Computed values

An aluminum atom occupying a ruthenium lattice site (Al<sub>Ru</sub>) in LaSc<sub>2</sub>RuO<sub>6</sub> (R3, no. 146) (1/4 substitution) was studied in DFT (PBEsol), where its unit-cell parameter a equals 5.420 angstrom, its c-axis length equals 14.44 angstrom, its average of the 6 shortest interatomic distances from the doping site equals 1.969 angstrom and its per-atom volume change ΔV/V<sub>0</sub> equals -0.916 %. Within DFT (PBEsol), InVO3 (R3c) is found to have a unit-cell parameter a of 5.295 angstrom, a c-axis length of 13.67 angstrom, a crystal density of 6.413 g cm⁻³, a nearest-neighbor distance averaged over all atoms of 2.007 angstrom and a mean separation ⟨d⟩ between vanadium and its 6 closest neighbors of 2.008 angstrom. FeGa<sub>3</sub> (P4<sub>2</sub>/mnm, no. 136) was studied in DFT (PBE), where its unit-cell parameter a equals 6.281 angstrom and its c-axis length equals 6.581 angstrom. Experiment gives it a = 6.263, c = 6.555 Å (tetragonal FeGa3 type, powder, X-ray diffraction). Within DFT (PBEsol), S substituting for N in rock-salt HfN (Fm-3m) (1 in 16) is found to have a unit-cell parameter a of 4.542 angstrom, an average of the 6 shortest interatomic distances from the doping site of 2.431 angstrom and a per-atom volume change ΔV/V<sub>0</sub> of 3.003 %. orthorhombic FeTe<sub>2</sub> was studied in DFT (LDA), where its unit-cell parameter a equals 5.148 angstrom, its unit-cell edge length b equals 6.126 angstrom, its c-axis length equals 3.809 angstrom, its crystal density equals 8.600 g cm⁻³, its nearest-neighbor distance averaged over all atoms equals 2.499 angstrom and its minimum distance between any two atoms equals 2.499 angstrom. Experiment gives it a = 5.26 Å (ε, oP6, on the paper's own axes) and a density of 8.092 g/cm³ (frohbergite, 298 K, X-ray cell volume). CaMnBi<sub>2</sub> (P4/nmm, no. 129) was studied in DFT (PBE) (remark: not the ground state), where its unit-cell parameter a equals 4.565 angstrom, its c-axis length equals 10.56 angstrom, its crystal density equals 7.739 g cm⁻³, its nearest-neighbor distance averaged over all atoms equals 3.067 angstrom and its minimum distance between any two atoms equals 2.829 angstrom. In the lab, CaMnBi2 (P4/nmm) shows a = 4.498, c = 11.069 Å (295 K, neutron powder diffraction). Within DFT (PBE), TaMoPt<sub>4</sub>Si<sub>6</sub> (Pm, no. 6) is found to have a unit-cell parameter a of 5.534 angstrom, a unit-cell edge length b of 3.551 angstrom and a c-axis length of 9.297 angstrom. Sc<sub>5</sub>InN<sub>6</sub> (C2/m, no. 12) was studied in DFT (r2SCAN), where its unit-cell parameter a equals 14.00 angstrom, its unit-cell edge length b equals 3.212 angstrom, its c-axis length equals 6.400 angstrom, its crystal density equals 5.020 g cm⁻³, its nearest-neighbor distance averaged over all atoms equals 2.238 angstrom and its ∠(a, c) of the conventional cell equals 103.2 deg.